Computed values

crystal	space group	case	functional	remark	result	measured
AgMg2InSe4 (111) surface	Cm, monoclinic	-	r2SCAN+rVV10	-	surface energy 0.56 J/m2	-
perovskite CaZrS3	Pnma	-	r2SCANh	-	formation energy -2.07 eV/atom	-
rock-salt manganous oxide	-	-	r2SCAN	-	largest atomic moment 4.17 μB; magnetisation 0.00 T; lead of parallel spins over the best other order -116.5 meV per magnetic atom	ordered moment 4.55 μB (rhombohedrally distorted rocksalt, antiferromagnetic, for Mn, 7.7 K, neutron powder diffraction)
GaAlAsP	I2_12_12_1, orthorhombic	-	HSE06	-	net magnetic moment 0.00 μB/atom	-
K4SnCl6	R-3c, rhombohedral	-	r2SCAN+rVV10	-	volume 29.4 Å³/atom	-
Zr2GaC MAX phase (10-10) surface	-	-	the study of adsorption in HSE06 (starting from r2SCAN's structures)	-	adsorption energy of H by HSE06 -0.84 eV	-
barium metaniobate	Pmma, orthorhombic	-	r2SCANh	-	calculated least direct gap 3.37 eV; density 5.58 g/cm³	BaNb2O6 (phase not stated): density 5.44 g/cm³; BaNb2O6 (C2221): band gap 3.77 eV (powder, diffuse reflectance)
Fe2Pd5	I4/mmm, tetragonal	-	r2SCAN	-	calculated band gap 0.00 eV	-
Sr5Ge2N6	C2/c, monoclinic	-	r2SCAN+rVV10	-	density 4.94 g/cm³; energy above competing phases -25 meV/atom; cohesive energy 4.46 eV/atom	-
Sr2YbNbO6	P21/c	-	r2SCAN+rVV10	the magnetic order is undecided	net magnetic moment 0.10 μB/atom	-
Zn7Ni8FeO16	R-3m, rhombohedral	-	r2SCAN+U	-	volume 9.5 Å³/atom	-
neodymium ferrite perovskite	-	-	r2SCAN+U	-	volume 11.9 Å³/atom	volume 11.82 Å³/atom (293 K, diffraction)
Tb2Ni2Cd (010) surface	Cmmm, orthorhombic	slab: large	r2SCAN	-	adsorption energy of F by r2SCAN -2.70 eV	-
iron(III) vanadate	Cc, monoclinic	-	r2SCAN	-	shear modulus 60 GPa; Young's modulus 154 GPa	-
quadruple perovskite YCu3V4O12 (100) surface	-	-	r2SCAN	-	surface energy 1.32 J/m2	-
Ti2Be3Zn (10-10) surface	P6_3/mmc, hexagonal	-	r2SCAN	-	surface energy 2.26 J/m2	-
YScN2	R-3m, rhombohedral	start: r²SCAN	GW (G0W0@r2SCAN)	-	calculated band gap 1.02 eV	-
Al7HfTa16O48	Fmmm, orthorhombic	-	r2SCAN	-	density 8.54 g/cm³; energy above competing phases 48 meV/atom; cohesive energy 7.17 eV/atom	-
PdGeS	Pca2_1, orthorhombic	-	r2SCAN	-	calculated band gap 0.27 eV	-
Mn3Ga2O8	C2/m, monoclinic	-	HSEsol	-	calculated least direct gap 2.67 eV; density 5.00 g/cm³; energy above competing phases 8 meV/atom	-
CuMg30AlO32	P4/mmm, tetragonal	-	HSE06	-	calculated band gap 3.57 eV	-
Gd3Pt (021) surface	Pnma, orthorhombic	-	r2SCAN	-	work function 3.25 eV	-
SrAu5	P6/mmm, hexagonal	-	r2SCAN+rVV10	-	formation energy -0.46 eV/atom	-
V3Rh2 (001) surface	I4/mmm, tetragonal	-	RPA, on RPBE's structures	-	adsorption energy of H in the RPA -0.25 eV; adsorption energy of CO in the RPA -1.22 eV; adsorption energy of H less that of CO in the RPA 0.96 eV	-